Computed values

Crystal & Symmetry & Case & Theory & Remark & Result & lab value \\
\hline
ZnAg2Ti & I4/mmm, No. 139 & - & WC & - & density of states within about 0.2 eV of the Fermi level 0.518 states/eV per atom; mean Fermi velocity 4.047 10⁵ m/s & - \\
SnRu3CaGe & P-6m2, No. 187 & - & hybrid DFT (HSE06) & doubtful & formation energy -0.19 eV per atom & - \\
AlGa3AsP3 & Pmm2, No. 25 & - & DFT-PBEsol & - & highest zone-centre vibration of the computed cell 418.5 cm⁻¹ & - \\
Al2Ga2La & I4/mmm, No. 139 & - & PET-MAD-S 1.6 (machine-learned potential) & - & formation energy -0.57 eV per atom & - \\
SnZr2S3Se3 & P3m1, No. 156 & - & r2SCAN+D3(BJ) & - & volume 24.1 Å³ per atom & - \\
Rb2SeBr4 & I4/mmm, No. 139 & +2% biaxial strain in the (110) plane & DFT-PBEsol & - & computed smallest direct gap 1.865 eV & - \\
TiTlAuAg2S4 & P-42m, No. 111 & - & PBEsol+DMFT & - & largest lasting moment of a d shell in the paramagnet 0.045 μB; largest instantaneous moment of a d shell 1.501 μB & - \\
NbBiO4 & Pbcn, No. 60 & - & DFT-PBEsol & - & computed smallest direct gap 2.569 eV & NbBiO4 (P-1): optical gap = 3.36 eV (at an unstated temperature, by diffuse reflectance, on a polycrystal) \\
WMoZn2S8 & P2, No. 3 & - & SCAN+rVV10 & - & formation energy -0.48 eV per atom & - \\
Ba3Se2Te & P-3m1, No. 164 & - & DFT (r2SCAN) & - & elastic constant C13 24.57 GPa; elastic constant C33 52.80 GPa; elastic constant C44 28.38 GPa; Poisson's ratio (Hill average) 0.248; longitudinal speed of sound in a polycrystal 3.563 km/s; transverse speed of sound in a polycrystal 2.061 km/s & - \\
K4GaI5 & I4 & - & DFT-PBEsol & - & lattice constant a 10.91 Å; lattice constant c 6.925 Å; density 3.470 g/cm³; mean distance to the nearest neighbour 3.326 Å; mean distance from K to its 6 nearest neighbours 3.481 Å & - \\
ZnHgMg4Te6 & P3m1, No. 156 & - & DFT (r2SCAN) & - & hole mass (harmonic mean over directions) 0.299 m_e & - \\